Computed values

With PBEsol, we obtain for monoclinic HfO2 (P21/c) a unit cell dimension a of 5.077 Å, a length of lattice vector b of 5.157 Å, a c-axis length of 5.245 Å and a conventional-cell β of 99.64 degrees. Experimentally, it has a = 5.117, b = 5.175, c = 5.291 Å (on the paper's own axes).

With AM05, we obtain for the (110) surface of Nb4Ta2C3 (C2/m) (9.2 Å film) (remark: doubtful: it includes the strain energy of another functional's geometry) a γ_surf of 3.56 J m⁻².

With rVV10, we obtain for a Br_I (q = 0) center (next to 2 Cs and 4 Rb) in tetragonal ordered Cs0.6Rb0.4Br0.4I0.6 (I4/mmm, tetragonal) (30-site supercell, all Δμ = 0 relative to the elemental phases) (remark: doubtful: it includes the strain energy of another functional's geometry) an energy of formation of -0.37 eV.

With PBE, we obtain for a Hg_Tl center in TlSe-type thallium indium telluride (1 of 8 replaced) a unit cell dimension a of 8.665 Å, a c-axis length of 7.292 Å, an average distance from the dopant site to its 10 nearest neighbors of 3.620 Å and a change in average atomic volume of -1.028 %.

Calculations on a neutral Re-on-Hf antisite in HfRe2 (P63/mmc) (36-atom cell, Re-rich) with r2SCAN yield an energy of formation of 1.28 eV.

With PBEsol+D3, we obtain for triclinic Al2As3Ga4P3 (P1, triclinic) a heat of formation of -0.38 eV atom⁻¹.

Calculations on fluorite-type strontium dichloride with PBE yield a heat of formation of -2.57 eV atom⁻¹. In experiments on it, the formation enthalpy is -828.4 kJ/mol (298 K).

With LDA (VWN), we obtain for the (111) palladium surface (17.9 Å thick) a near-Fermi-level density of states (DOS, window half-width ≈ 0.2 eV) of 2.207 states/eV per atom.

With PBE, we obtain for the (001) orthorhombic dicalcium stannide surface (Pnma, orthorhombic) (4.8 Å thick) an average distance from each atom to its closest neighbor of 3.117 Å, a film thickness measured between the outermost atomic centers of 4.683 Å and a minimum interatomic distance of 3.041 Å.

With PBEsol, we obtain for a Be_i (q = 0) center in rhombohedral BBe2CsF2O3 (R32, rhombohedral) (cell size N_atoms = 36) a max. displacement of host atoms of 1.196 Å.

With r²SCAN+D3(BJ), we obtain for a sheet of Sn3GeS8 (P2/m) (2 layers) a harmonic average of the effective mass of holes over crystal directions of 0.420 mₑ.

Calculations on a V_O (q = 0) center in cubic aurous oxide (Pn-3m, cubic) (cell size N_atoms = 24) with r2SCAN yield an average outward breathing displacement of the defect's nearest neighbours of -0.364 Å and a max. displacement of host atoms of 0.364 Å.

With r2SCAN, we obtain for a Ge_C (q = 0) center (site 5 of 5) in monoclinic ordered Ge0.2Si0.8C (Cm, monoclinic) (30-site supercell, all Δμ = 0 relative to the elemental phases) (remark: doubtful: it includes the strain energy of another functional's geometry) an energy of formation of 3.99 eV.

With PBEsol, we obtain for a two-dimensional structure of ordered Hf0.25Zr0.75S3 an average distance from each atom to its closest neighbor of 2.334 Å, a thickness t measured between outermost atomic centres of 5.855 Å, a unit cell dimension a of 7.187 Å, a length of lattice vector b of 10.14 Å, an average distance between Zr and its 8 nearest neighbours of 2.618 Å and an average distance between Hf and its 8 nearest neighbours of 2.601 Å.

Calculations on an O_i (q = 0) center in rhombohedral CHfNZr (R3m, rhombohedral) (cell size N_atoms = 28) with PBE yield a near-Fermi-level density of states (DOS, window half-width ≈ 0.4 eV) of 0.207 states/eV per atom.

Calculations on a neutral As vacancy in RhNiAs (P4/nmm) (24-atom cell) with PBEsol yield an average outward breathing displacement of the defect's nearest neighbours of -0.025 Å and a max. displacement of host atoms of 0.046 Å.